Simulation summary

compound & symmetry & system & functional & remark & result & lab value \\
\hline
Al$_{2}$CdTe$_{4}$ & P$\bar{4}$2m & Ge$_{Al}$ defect, 1 of 8 replaced & HSE06 hybrid DFT & - & theoretical E$_{LUMO}$ − E$_{HOMO}$ 0.294 eV; largest on-site spin moment 0.108 μB & - \\
Tl2HgSiSe4 & I-42m & neutral H interstitial, 32-atom cell, from the pure elements & PET-MAD-S 1.6 (machine-learned potential) & - & formation enthalpy 0.59 eV & - \\
MgAg$_2$SiTe$_4$(100) slab & I-42m & 6.3 Å film & r2SCAN meta-GGA & doubtful: the cells may differ in a second way, such as a distortion that only some of them made, so their differences needn't come from the stated change & E$_{vac}$ − E$_{VBM}$ 5.55 eV & - \\
AuPd & C2/m & Cu$_{Au}$ defect, 1 of 18 replaced & r2SCAN meta-GGA & - & unit-cell edge length a 9.392 Å; b lattice parameter 2.844 Å; cell length c 4.883 Å; mean distance between the dopant and its 12 nearest neighbours 2.790 Å; change in average atomic volume -0.898 % & - \\
ScTe3 & - & neutral Sc vacancy in a sheet, 32-atom cell & r2SCAN meta-GGA & - & thickness d from the bottommost to the topmost atom 8.890 Å; mean outward relaxation of the nearest neighbours around the defect 0.018 Å; largest host-atom relaxation distance 0.180 Å & - \\
In4AsSb3 & I-42m & - & OFR2 & - & E$_{f}$ -0.21 eV atom⁻¹ & - \\
Ag$_{3}$RbSe$_{2}$ & P$\bar{3}$m1 & neutral Se$_{i}$ defect, 36-atom cell, μ$_{i}$ = μ$_{i}$(pure element) & DFT (PBEsol) & doubtful & formation enthalpy 0.81 eV & - \\
Hg$_{4}$CdSe$_{3}$Te$_{2}$ & Cm & - & HSE06 hybrid DFT & - & theoretical E$_{LUMO}$ − E$_{HOMO}$ 0.046 eV & - \\
AgPdY$_{2}$ & P4/mmm & - & v2-sregTM & - & DOS within ~0.2 eV of E$_{F}$ 0.791 states/eV per atom; average v$_{F}$ 4.687 10⁵ m/s & - \\
cadmium titanate & Pmc2$_{1}$ & Zr$_{Ti}$ defect, 1 of 8 replaced & PBEsol0 & - & theoretical max. energy gap near E$_{F}$ 4.655 eV; theoretical E$_{LUMO}$ − E$_{HOMO}$ 4.655 eV & undoped CdTiO3 (Pnma): band gap 2.8 eV (powder, diffuse reflectance) \\
TiRuRhZn & - & (110) film, about 8 Å thick, with Ni for the outermost Rh & vdW-DF-cx & doubtful & DOS within ~0.2 eV of E$_{F}$ 0.646 states/eV per atom & - \\
Ca$_{2}$BaBr$_{6}$ & P$\bar{3}$1m & (11$\bar{2}$0)-oriented surface, thickness t = 14.7 Å & PET-OMat-S (machine-learned potential) & - & γ$_{surf}$ 0.20 J m⁻² & - \\
Ca2Ti3O8 & C2/m & (110) surface, 15.7 Å film & HSE06 hybrid DFT & - & E$_{vac}$ − E$_{VBM}$ 7.06 eV & - \\
CrWB & Immm & (1 0 0)-oriented surface, thickness t = 6.1 Å & HISS & - & DOS within ~0.2 eV of E$_{F}$ 0.514 states/eV per atom & - \\
CoRh$_{2}$Se$_{6}$ & C2/m & (1 1 0)-oriented surface, thickness t = 14.3 Å & HSE06 hybrid DFT & doubtful: it includes the strain energy of another functional's geometry & γ$_{surf}$ 1.20 J m⁻² & - \\
LaRuIrAsP & C2221 & - & HISS & - & DOS within ~0.4 eV of E$_{F}$ 0.300 states/eV per atom & - \\
GaCoFe$_{2}$ & P4/mmm & - & r2SCAN meta-GGA & - & DOS within ~0.4 eV of E$_{F}$ 0.513 states/eV per atom; spin polarization near E$_{F}$ -30.89 %; largest on-site spin moment 2.781 μB & - \\
In$_{3}$NiPt$_{2}$La$_{3}$ & P31m & neutral Ni$_{i}$ defect, 27-atom cell, μ$_{i}$ = μ$_{i}$(pure element) & r2SCAN meta-GGA & - & formation enthalpy 1.22 eV & - \\
NiMnS$_{4}$ & C2/m & 2D sheet, 2-layer stack & r2SCAN meta-GGA & - & DOS within ~0.2 eV of E$_{F}$ 0.139 states/eV per atom; largest on-site spin moment 3.022 μB & - \\
GaNiY & Pnma & - & DFT-LDA & - & DOS within ~0.4 eV of E$_{F}$ 0.707 states/eV per atom & - \\
CuAg$_{8}$ & C2/m & (1 0 0)-oriented surface, thickness t = 8.7 Å & r2SCAN meta-GGA & - & mean nearest-neighbour (NN) spacing 2.804 Å; film thickness t from the outermost nuclear positions 8.018 Å; shortest interatomic distance 2.739 Å & - \\
Hg$_{4}$CdSSe$_{4}$ & Imm2 & (0 1 0)-oriented surface, thickness t = 4.3 Å & r2SCAN+D4 & - & CBM depth below vacuum 4.18 eV & - \\
ordered Sn$_{0.5}$Ge$_{0.4375}$Si$_{0.0625}$ & P1 & - & HSE06 hybrid DFT & doubtful & DOS within ~0.4 eV of E$_{F}$ 0.058 states/eV per atom & - \\
D019 InTi$_{3}$ & P6$_{3}$/mmc & Zr$_{Ti}$ defect, 1 of 18 replaced & r2SCAN meta-GGA & - & unit-cell edge length a 5.928 Å; cell length c 4.800 Å; mean distance between the dopant and its 12 nearest neighbours 2.989 Å; change in average atomic volume 1.405 % & - \\
SnIn$_{2}$Cd$_{2}$Sr$_{8}$Si$_{3}$ & Fmm2 & - & r2SCAN meta-GGA & - & average distance d$_{avg}$ from Sn to the 2 nearest atoms 2.909 Å & - \\
Al$_{3}$Fe$_{2}$Si & Fd$\bar{3}$m & Co$_{Si}$ defect, 1 of 4 replaced & r2SCAN meta-GGA & doubtful & DOS within ~0.4 eV of E$_{F}$ 0.548 states/eV per atom; spin polarization near E$_{F}$ -30.66 %; total magnetization of the cell 10.4 μB; largest on-site spin moment 1.900 μB & - \\
Pb$_{2}$K$_{2}$Ge$_{2}$O$_{7}$ & P$\bar{3}$ & - & r2SCAN+rVV10 & - & theoretical E$_{g}$^dir 3.668 eV & - \\
Zn$_{2}$CaSb$_{2}$ & Amm2 & - & r2SCAN meta-GGA & - & unit-cell edge length a 4.361 Å; b lattice parameter 4.290 Å; cell length c 13.83 Å & - \\
beta-bismuth niobate & - & Sr$_{Bi}$ defect (6-fold site), x_Sr = 12.5% & r2SCAN meta-GGA & - & unit-cell edge length a 5.530 Å; b lattice parameter 7.658 Å; cell length c 7.933 Å; mean distance between the dopant and its 6 nearest neighbours 2.513 Å; change in average atomic volume -0.387 % & - \\
B11 TiAg & P4/nmm & - & r2SCAN meta-GGA & - & DOS within ~0.4 eV of E$_{F}$ 0.512 states/eV per atom & - \\
AlCrZrC & P$\bar{6}$m2 & (11$\bar{2}$0)-oriented surface, thickness t = 6.1 Å & r2SCAN meta-GGA & doubtful & E$_{vac}$ − E$_{F}$ 3.24 eV & - \\
AlNiCoRu & I$\bar{4}$m2 & (1 0 0)-oriented surface, thickness t = 3.6 Å & HSE06 hybrid DFT & doubtful & E$_{vac}$ − E$_{F}$ 4.38 eV & - \\